Calculated properties

Crystal  Space group  System  experiment  Theory  Remark  Result
CoNb  #221  -  -  DFT-r2SCAN  -  bulk modulus B 197 GPa
ordered Ge₀.₅Si₂.₅N₄  #6  uniaxial [010] strain of -1%  -  DFT-PBE  -  strain energy per atom 1.655 meV/atom; axial stress under uniaxial loading (tensile positive) -4.728 GPa
In3AlGa2P6  P31m  +2% biaxial strain in the (0001) plane  -  PET-OMat-S (machine-learned potential)  -  strain energy per atom 8.445 meV/atom; mean in-plane stress (negative in compression) 2.770 GPa
CCOC (Ca₂CuO₂Cl₂)  #139  +3.6% shear, axes [110] and [001]  -  MACE-MPA-0 (machine-learned potential)  -  strain energy per atom 1.581 meV/atom; shear stress τ 0.834 GPa
cubic sodium monosulfide  -  -  volume = 23.39 Å³/atom (diffraction)  PET-OMat-S+D3(BJ) (machine-learned potential)  -  mean atomic volume 22 A^3/atom
VMoN2  R-3m  -  -  DFT-PBEsol  -  softest optical mode frequency at q = 0 (negative if unstable) 112.3 cm⁻¹
ordered In₀.₅Ga₀.₅As  #156  -  -  DFT-PBE  without LO-TO splitting  highest optical phonon frequency at Γ 233 cm⁻¹
MgZnO2  P-4m2  +1.5% biaxial strain in the (001) plane, other dimensions held  -  DFT-PBE  without LO-TO splitting  highest optical phonon frequency at Γ 491 cm⁻¹
BaHfNi4Al6  P6/mmm  -3% uniaxial strain along [1-100]  -  DFT-PBEsol  -  density of states within about 0.4 eV of the Fermi energy 0.557 states/eV per atom; strain energy per atom 5.277 meV/atom; axial stress under uniaxial loading (tensile positive) -4.066 GPa
ordered Sn₀.₈Si₀.₂Se₂  #164  -  -  PBE+D3(BJ)  -  mean atomic volume 25 A^3/atom
Co3Al  P-3m1  -  -  DFT (LDA)  -  magnetic moment 0.0 μ_B/atom
AlLiNb₂O₆  #25  P = 4 GPa  -  DFT-r2SCAN  -  density of states within about 0.2 eV of the Fermi energy 0.323 states/eV per atom
K₄P₂Zn  #20  (001)-plane biaxial strain: +1.5%  -  PET-OMAD-S+D3(BJ) (machine-learned potential)  -  strain energy per atom 1.850 meV/atom; mean in-plane stress (negative in compression) 0.642 GPa
cubic scandium dodecaboride  -  (110)-plane biaxial strain: -1.5%  unstrained ScB12 (cubic, Fm-3m): density = 2.836 g/cm³ (X-ray density)  DFT-PBEsol  -  crystal density 2.972 g/cm3; avg. NN distance r_NN 1.748 Å; min. B–1NN distance 1.651 Å; longest B–neighbour distance in the first coordination sphere 1.763 Å; out-of-plane strain normal to (110) 0.515 %
GeSi9  R3m  -0.8% uniaxial strain along [0001]  -  Tersoff (force field)  -  strain energy per atom 0.652 meV/atom; axial stress under uniaxial loading (tensile positive) -1.312 GPa
ordered W₀.₅Mo₀.₅O₂  #187  -  -  PBE+D3(BJ)  -  m_h* (harmonic average over directions) 0.499 m_0; Voigt–Reuss–Hill shear modulus 59.06 GPa; Young's modulus (Voigt–Reuss–Hill average) 149.7 GPa; stiffness matrix element C11 505.5 GPa; stiffness matrix element C12 173.8 GPa
O₄TiV  #109  -  -  DFT-PBEsol  -  calculated band-gap energy 0.0 eV
titanium(IV) oxide (TiO₂)  #154  -  TiO2 (tetragonal): density = 4.25 g/cm³ (theoretical (fully dense))  DFT-PBEsol  -  crystal density 2.244 g/cm3; avg. NN distance r_NN 1.808 Å; lattice parameter a 5.713 Å; c lattice constant 6.274 Å; minimum distance from Ti to any other atom 1.808 Å
O₆PbSrTi₂  #123  -  -  DFT-HSE06  -  calculated smallest direct gap 3.414 eV
zincblende hafnium(IV) carbide  -  uniaxial [111] strain of +1.2%  -  PBE0@PBE  doubtful: the step to a band edge, which was taken from another method's bands, may not hold here  calculated smallest direct gap 1.500 eV
Ta2SiGe  Pmm2  +1% uniaxial strain along [010]  -  PET-OMAD-S (machine-learned potential)  -  mean atomic volume 16 A^3/atom
ordered W₀.₅Mo₀.₅Si₂  #12  +4.5% shear, axes [001] and [010]  -  DFT (LDA)  -  avg. NN distance r_NN 2.545 Å; min. Mo–1NN distance 2.544 Å; longest Mo–neighbour distance in the first coordination sphere 2.635 Å
α-cristobalite-like CO2  P41212  -2.4% biaxial strain in the (001) plane  -  PET-OMat-S (machine-learned potential)  -  strain energy per atom 9.686 meV/atom; mean in-plane stress (negative in compression) -8.585 GPa
ordered AlP₀.₇₅Sb₀.₂₅  #38  at the lattice parameters of Al₄P₃As  -  DFT-PBE  -  Debye temperature from elastic wave velocities 433.4 K
PbPd3S4  Pmmm  -  -  DFT-PBEsol  doubtful: it includes the strain energy of another functional's geometry  E_f -0.3 eV atom⁻¹
ordered InP₀.₇₅As₀.₂₅  #8  (001)-plane biaxial strain: +1.5%  -  MACE-MPA-0 (machine-learned potential)  -  strain energy per atom 3.634 meV/atom; mean in-plane stress (negative in compression) 1.403 GPa
ordered Sr₀.₅Ca₀.₅ZrO₃  #44  -  -  GW (G0W0@PBE)  -  calculated band-gap energy 5.3 eV
TiCoAgAl  P4mm  -2.4% biaxial strain in the (001) plane  -  DFT-PBEsol  -  lattice parameter a 2.772 Å; c lattice constant 7.206 Å; crystal density 7.248 g/cm3; avg. NN distance r_NN 2.542 Å; min. Al–1NN distance 2.443 Å; longest Al–neighbour distance in the first coordination sphere 3.026 Å
N₇Nb₅Ta₂  #12  -  -  DFT-PBEsol  -  mean atomic volume 11 A^3/atom
ordered Ta₀.₅Nb₀.₅Co₃  #187  (0001)-plane biaxial strain: -1.2%  -  DFT-PBEsol  -  lattice parameter a 5.047 Å; c lattice constant 4.136 Å; crystal density 11.42 g/cm3; avg. NN distance r_NN 2.433 Å; min. Nb–1NN distance 2.525 Å; longest Nb–neighbour distance in the first coordination sphere 2.569 Å
barium indium niobate (Ba₂InNbO₆)  #123  P = 6 GPa  -  DFT-PBE  -  ΔV/V_0 -4.069 %
W3MoO12  R-3  +2% biaxial strain in the (11-20) plane  -  DFT-PBE  doubtful  m_h* (harmonic average over directions) 2.151 m_0; strain energy per atom 13.32 meV/atom